First-principles data

Compound	Space group	Case	Functional	Remark	Result	measured
triclinic C<sub>4</sub>Cl<sub>4</sub>S<sub>3</sub>	P-1, No. 2	-	PET-MAD-S 1.6+D3(BJ) (machine-learned potential)	-	cell volume per atom 21.0 A^3/atom	volume 21.18 Å³/atom (180 K, diffraction)
n-butane (C<sub>4</sub>H<sub>10</sub>)	-	at p = 2 GPa	PBEsol	-	conduction-band effective mass 1.82 m_e	-
rhombohedral NaTbTe<sub>2</sub>	R-3m, No. 166	-	PBEsol	-	calculated E<sub>gap</sub> 0.19 eV	-
trigonal ordered ZrS<sub>0.5</sub>Te<sub>1.5</sub>	P-3m1, No. 164	-	rev-vdW-DF2	-	cell volume per atom 28.5 A^3/atom	-
trigonal K<sub>2</sub>BaMnV<sub>2</sub>O<sub>8</sub>	P-3m1, No. 164	+2% biaxial (11-20) strain at constant perpendicular cell length	mBJ	-	total magnetic moment per atom 0.36 μB/atom	-
orthorhombic C<sub>13</sub>H<sub>16</sub>Ru	P2<sub>1</sub>2<sub>1</sub>2<sub>1</sub>, No. 19	-	HISS	-	conduction-band effective mass 3.37 m_e	-
orthorhombic CoNiAgCu	Pmm2, No. 25	-	r2SCAN	-	cell volume per atom 12.7 A^3/atom	-
hexagonal NbRu<sub>3</sub>	P6<sub>3</sub>/mmc, No. 194	-	rVV10	-	density of states within about 0.2 eV of the Fermi energy 1.455 states/eV per atom	-
trigonal Pb<sub>5</sub>SnS<sub>3</sub>Te<sub>3</sub>	P3m1, No. 156	under uniaxial strain of +2.4% in the [0001] direction, other dimensions fixed	r2SCAN	-	calculated min. direct gap 0.896 eV	-
tetragonal HfTiN	P4/nmm, No. 129	-	HSE06	-	E<sub>form</sub> -1.27 eV per atom	-
orthorhombic Ca<sub>2</sub>CoPdZn	Imm2, No. 44	-	optPBE-vdW	-	total magnetic moment per atom 0.00 μB/atom	-
monoclinic Cd<sub>2</sub>V<sub>3</sub>O<sub>8</sub>	C2/m, No. 12	-	PET-OMat-S (machine-learned potential)	-	cell volume per atom 12.4 A^3/atom	-
CdMnSi	P4/nmm	-	HSE06	not the ground state	total magnetic moment per atom 1.34 μB/atom	-
A-type Y<sub>2</sub>O<sub>3</sub>	-	-	MS0	-	calculated min. direct gap 5.132 eV	Y2O3 (cubic, Ia-3): band gap 5.6 eV
rhombohedral BiCsSe<sub>2</sub>	R-3m, No. 166	using the SmCsSe<sub>2</sub> cell parameters	HSE06	-	calculated min. direct gap 2.023 eV	-
monoclinic Ba<sub>2</sub>GeS<sub>3</sub>	C2/c, No. 15	-	LDA	without LO-TO splitting	highest optical phonon frequency at Γ 279 cm-1	-
trigonal SrZrSeO<sub>6</sub>	P312, No. 149	-	r2SCAN	-	conduction-band effective mass 0.60 m_e	-
rhombohedral Ge<sub>7</sub>Si<sub>4</sub>C<sub>3</sub>	R3m, No. 160	+2.4% biaxial (0001) strain at constant perpendicular cell length	PBEsol	-	density of states within about 0.4 eV of the Fermi energy 0.100 states/eV per atom; E(ε) − E(0) 12.18 meV/atom; ⟨σ<sub>∥</sub>⟩ (tension positive) 4.685 GPa	-
rhombohedral In<sub>3</sub>BP<sub>4</sub>	R-3m, No. 166	at p = 6 GPa	SOGGA	-	cell volume per atom 16.4 A^3/atom	-
cubic Mn<sub>4</sub>Ru<sub>8</sub>SbAs<sub>3</sub>	Pm-3m, No. 221	-0.75% [001] uniaxial strain	PBEsol	-	mass per unit volume 10.53 g/cm³; mean nearest-neighbour (NN) spacing 2.571 angstrom; minimum first-shell coordination distance d<sub>min</sub> of Ru 2.541 angstrom; largest Ru–ligand distance in the first coordination shell 3.085 angstrom; average lateral strain 0.261 %	-
monoclinic NaAuH<sub>2</sub>S<sub>2</sub>	Pm, No. 6	-	GW (G0W0 from PBEsol)	-	calculated E<sub>gap</sub> 2.12 eV	-
rhombohedral SrPdCuZn	R3m, No. 160	-	r2SCAN	-	E<sub>form</sub> -0.41 eV per atom	-
In3Ga3Se4Te2	Cm	-	PET-MAD-S 1.6+D3(BJ) (machine-learned potential)	-	E<sub>form</sub> -0.59 eV per atom	-
tetragonal InAl<sub>4</sub>N<sub>2</sub>As<sub>3</sub>	I-4m2, No. 119	-	PBEsol	-	cell volume per atom 17.6 A^3/atom	-